Na2TeO4 (Pbcn): theory against experiment

Volume: calculated: DFT-HSE06 13.05 Å³/atom; r²SCAN+rVV10 12.79 Å³/atom; revTPSS 13.34 Å³/atom; DFT-r2SCAN 12.98 Å³/atom; the RPA on the volume (on PBEsol's orbitals) 13.05 Å³/atom | lab: 13.22 Å³/atom (diffraction)
Density: calculated: r²SCAN+rVV10 4.4 g/cm³; DFT-HSE06 4.32 g/cm³; DFT-r2SCAN 4.34 g/cm³; revTPSS 4.22 g/cm³ | lab: 4.28 g/cm³ (orthorhombic, measured density)